Crystal  Symmetry  Case  Functional  Calculated VBM–CBM gap [eV]  observed
Ba2YGaTe5  Cmc2_1  lattice parameters and atomic positions from r2SCAN+rVV10  an optimally tuned hybrid with spin-orbit coupling  1.29  band gap 1.08 eV (powder, diffuse reflectance)
rubidium metaborate (RbBO2)  R-3c  -  r2SCANh  5.42  -
InSb2S4Cl  C2/m  on the r2SCAN+rVV10 structure  r2SCANh  2.25  band gap 1.8 eV (UV-vis diffuse reflectance)
Rb3Nb2AsSe11  Cc  -  DFT-LDA  1.05  -